First-principles data

Sn2SSe (space group Pmn2_1) was studied in rev-vdW-DF2, where its lattice constant a equals 4.113 Å, its lattice constant b equals 11.52 Å, its lattice constant c equals 4.395 Å, its density equals 5.555 g/cm³, its mean distance to the nearest neighbour equals 2.712 Å and its shortest distance from S to its first shell of neighbours equals 2.637 Å. Within r²SCAN, C40 TaSi2 (space group P6422) (-1.5% uniaxial strain along [1-100]) is found to have a lattice constant a of 4.732 Å, a lattice constant c of 6.570 Å, a density of 9.190 g/cm³, a mean distance to the nearest neighbour of 2.566 Å, a shortest distance from Ta to its first shell of neighbours of 2.600 Å and a longest distance from Ta to its first shell of neighbours of 2.825 Å. In the lab, unstrained TaSi2 (C40, P6222) shows a density of 9.1 g/cm³. In the lab, unstrained TaSi2 (hexagonal, P6222) shows a = 4.784, c = 6.57 Å. vaterite calcium carbonate (Ama2 model) (at 5 GPa) was studied in GGA-PBE, where its lattice constant a equals 8.545 Å, its lattice constant b equals 6.146 Å, its lattice constant c equals 4.485 Å, its density equals 2.822 g/cm³, its mean distance to the nearest neighbour equals 1.504 Å and its shortest distance from O to its first shell of neighbours equals 1.291 Å. In the lab, CaCO3 (Ama2) shows a = 8.491, b = 6.391, c = 4.503 Å (diffraction, on the paper's own axes). In the lab, CaCO3 (calcite, R-3c) at ambient pressure shows a density of 2712 kg/m³. YMo4N5 (space group P4/mmm) (-1.5% uniaxial strain along [001]) was studied in GGA-PBEsol, where its lattice constant a equals 7.366 Å, its lattice constant c equals 3.224 Å, its density equals 5.152 g/cm³, its mean distance to the nearest neighbour equals 1.926 Å, its shortest distance from Mo to its first shell of neighbours equals 1.876 Å and its longest distance from Mo to its first shell of neighbours equals 1.941 Å. Nb3N5 (space group Cmcm) (+1.2% uniaxial strain along [100]) was studied in GGA-PBE, where its lattice constant a equals 3.934 Å, its lattice constant b equals 10.27 Å, its lattice constant c equals 10.30 Å, its density equals 5.566 g/cm³, its mean distance to the nearest neighbour equals 1.997 Å and its shortest distance from N to its first shell of neighbours equals 1.936 Å. Within GGA-PBEsol, GaAlP2 (space group R3m) (-2.25% biaxial strain in the (11-20) plane) is found to have a lattice constant a of 3.808 Å, a lattice constant c of 18.47 Å, a density of 3.346 g/cm³, a mean distance to the nearest neighbour of 2.328 Å, a shortest distance from Ga to its first shell of neighbours of 2.328 Å and a longest distance from Ga to its first shell of neighbours of 2.351 Å. Within GGA-PBEsol, SiGe (space group P3m1) is found to have a lattice constant a of 3.923 Å, a lattice constant c of 9.606 Å, a density of 3.919 g/cm³ and a mean distance to the nearest neighbour of 2.385 Å. Li4CaMgSi2 (space group R3m) was studied in GGA-PBEsol, where its lattice constant a equals 4.490 Å, its lattice constant c equals 25.14 Å, its density equals 1.684 g/cm³, its mean distance to the nearest neighbour equals 2.658 Å, its shortest distance from Ca to its first shell of neighbours equals 2.840 Å and its longest distance from Ca to its first shell of neighbours equals 3.353 Å. SiGeP2O (space group P2_1) (+1.5% biaxial strain in the (010) plane) was studied in r²SCAN, where its lattice constant a equals 6.061 Å, its lattice constant b equals 5.930 Å, its lattice constant c equals 6.137 Å, its density equals 3.010 g/cm³, its mean distance to the nearest neighbour equals 1.922 Å and its shortest distance from Ge to its first shell of neighbours equals 1.831 Å. ScInAlN3 (space group Cc) was studied in GGA-PBE, where its lattice constant a equals 10.27 Å, its lattice constant b equals 5.910 Å, its lattice constant c equals 5.335 Å, its density equals 4.694 g/cm³ and its mean distance to the nearest neighbour equals 1.988 Å. Within GGA-PBE, Pb2ZrHfO6 (space group P4/mmm) (at 9 GPa) is found to have a lattice constant a of 4.101 Å, a lattice constant c of 8.204 Å, a density of 9.391 g/cm³, a mean distance to the nearest neighbour of 2.216 Å and a mean distance from the Hf site to its 6 nearest neighbours of 2.046 Å. GdRu4In2Sn4 (space group I-42m) was studied in PBE+U, where its lattice constant a equals 7.029 Å and its lattice constant c equals 9.694 Å. HfZrS3Se (space group P3m1) (+1% uniaxial strain along [0001]) was studied in PBE+D3(BJ), where its lattice constant a equals 3.640 Å, its lattice constant c equals 11.77 Å, its density equals 5.471 g/cm³, its mean distance to the nearest neighbour equals 2.568 Å, its shortest distance from S to its first shell of neighbours equals 2.543 Å and its longest distance from S to its first shell of neighbours equals 2.546 Å. Ni3Si (space group Pm-3m) was studied in GGA-PBEsol, where its lattice constant a equals 3.461 Å, its density equals 8.178 g/cm³, its mean distance to the nearest neighbour equals 2.447 Å, its shortest distance from Ni to its first shell of neighbours equals 2.447 Å and its longest distance from Ni to its first shell of neighbours equals 2.447 Å. Experimentally, Ni3Si (Pm-3m) has a = 3.507 Å (Cu3Au type) and a density of 7.9 g/cm³ (cubic). Within GGA-PBEsol, AgLaNb2O7 (space group I-4m2) is found to have a lattice constant a of 3.878 Å, a lattice constant c of 21.11 Å, a density of 5.695 g/cm³, a mean distance to the nearest neighbour of 2.027 Å, a shortest distance from O to its first shell of neighbours of 1.792 Å and a longest distance from O to its first shell of neighbours of 2.234 Å. BiSb3Te6 (space group Cm) was studied in PBE+D3(BJ), where its lattice constant a equals 20.12 Å, its lattice constant b equals 4.300 Å, its lattice constant c equals 7.457 Å, its density equals 6.950 g/cm³, its mean distance to the nearest neighbour equals 3.036 Å and its β of the conventional cell equals 97.05 °.